Computed values

At the r2SCAN level, Zr4CoN5 (I4/m) (remark: not the ground state) shows a net spin moment of 0.24 μ_B/atom.
According to PBEsol, Hf3GeSn2 (P3m1) has an electronic DOS in a window of about ±0.4 eV centered on the Fermi energy of 0.925 states/eV per atom.
According to r2SCAN, Mg8TiSi3S16 (Pm) has a calculated minimum direct band gap of 2.604 eV.
At the r2SCAN+D3(BJ)-ATM level, Pd2Pt2Ba2Sb3 (I-4m2) shows a formation energy of -0.85 eV per atom.
According to r2SCAN, Pb2HfCaO6 (F-43m) has a median energy of optical transitions of 6.796 eV.
According to r2SCAN, Cs2UO4 (I4/mmm) (+1.5% biaxial strain in the (001) plane) has a lattice parameter along the a axis of 4.469 Å, a unit-cell edge length c of 14.81 Å, a crystallographic density Dx of 6.377 g/cm3, an average distance from each atom to its closest neighbor of 2.366 Å, a smallest first-neighbour distance of cesium of 3.181 Å and a first-shell Cs bond distance (max.) of 3.217 Å. Experiment gives unstrained Cs2UO4 (I4/mmm) a density of 6.59 g/cm³ (ceramic, 298 K, theoretical density from X-ray lattice parameters, spark plasma sintered sample, powder XRD). Experiment gives unstrained Cs2UO4 (K2MgF4 type, I4/mmm) a = 4.38, c = 14.79 Å.
According to BEEF-vdW, Ti2VIr2CoAl2 (I-4) has an electronic DOS in a window of about ±0.4 eV centered on the Fermi energy of 0.570 states/eV per atom, a spin polarization around the Fermi energy of -27.81 % and a maximum local spin moment of 1.731 μ_B.
According to r2SCAN, Pt14CrV (Imm2) has a mean atomic volume of 15.2 Å3/atom.
According to r2SCAN, CdMgCs4Ge2 (C2/m) has an isotropic aggregate VS of 1.163 km s⁻¹ and a Debye temperature ΘD from the average sound velocity of 111.3 K.
At the r2SCAN+SOC level, CuSc6TeSe (P-62m) shows a formation energy of -0.76 eV per atom.
According to Stillinger-Weber (force field), ordered HgSe0.2Te0.8 (I-4m2) has a shear modulus (VRH average) of 15.04 GPa, a VRH-averaged elastic modulus E of 40.51 GPa, a second-order elastic constant C11 of 65.96 GPa, a second-order elastic constant C12 of 29.48 GPa, a second-order elastic constant C13 of 36.50 GPa and a second-order elastic constant C33 of 58.80 GPa.
According to SevenNet-0 (machine-learned potential), NiZr4 (I4/mmm) has a shear modulus (VRH average) of 5.74 GPa, a VRH-averaged elastic modulus E of 16.90 GPa, a Hill-averaged Poisson ratio of 0.473, a polycrystalline P-wave velocity of 4.036 km s⁻¹, an isotropic aggregate VS of 0.918 km s⁻¹ and a Debye temperature ΘD from the average sound velocity of 113.8 K.
According to rMS-RPBEl, HfTi3Al8 (Cm) has an electronic DOS in a window of about ±0.4 eV centered on the Fermi energy of 0.432 states/eV per atom.
According to PBEsol, FeB2 (P6/mmm) has a crystallographic density Dx of 6.077 g/cm3, an average distance from each atom to its closest neighbor of 1.900 Å, a lattice parameter along the a axis of 3.033 Å, a unit-cell edge length c of 2.656 Å and an average Fe-site bond length (12 nearest neighbors) of 2.198 Å. Experiment gives it a = 3.045, c = 3.035 Å (diffraction).
At the HSE06 level, HfTiNi (Pnma) (remark: doubtful: the average over energy may be far from the value at the Fermi level itself, and can even change the other way) shows an electronic DOS in a window of about ±0.4 eV centered on the Fermi energy of 0.429 states/eV per atom.
According to PET-OMat-S (machine-learned potential), Sb2GaP2As (Imm2) (remark: without LO-TO splitting) has a top zone-centre optical mode of 306 cm^-1.
According to HSE06, Ni3CoLa4O10 (P-1) has a mean atomic volume of 12.8 Å3/atom.
According to PET-OMAD-S (machine-learned potential), Au2Ca5 (C2/c) has a mean atomic volume of 30.5 Å3/atom. In the lab, Au2Ca5 (C2/c) shows a volume of 31.50 Å³/atom (diffraction).
According to PBEsol, ordered Hg0.5Mg0.5S (R3m) (remark: without LO-TO splitting) has a top zone-centre optical mode of 329 cm^-1.
According to SevenNet-l3i5 (machine-learned potential), C15 Co2Ta has a formation energy of -0.26 eV per atom.
According to HSE06, HgCd3S2Se2 (R3m) has a calculated band gap of 1.01 eV.
At the PBEsol level, SnCdCu2Se4 (Fmm2) shows a mean atomic volume of 24.1 Å3/atom. In the lab, SnCdCu2Se4 (I-42m) shows a volume of 24.26 Å³/atom (diffraction).
At the r2SCAN level, Zn2Rh3Lu3Mg (Amm2) (lattice fixed to that of MgY3Rh3Zn2) shows a calculated band gap of 0.00 eV.
At the r2SCAN+D3(BJ) level, C6H5BrN2 (P-1) (at 1 GPa) shows a mean atomic volume of 11.1 Å3/atom.